Computed values

Formula & Space group & System & Theory & Mean atomic volume [Å^3/atom] & expt. \\
\hline
Ba$_{2}$ZnO$_{2}$Cl$_{2}$ & C2/m, no. 12 & - & SCAN+rVV10 & 22.7 & - \\
wurtzite AlAs & P6$_{3}$mc, no. 186 & +2.4% uniaxial strain along [0001] & GGA-PBEsol & 23.3 & unstrained AlAs (F-43m): volume = 22.67 Å³/atom (diffraction) \\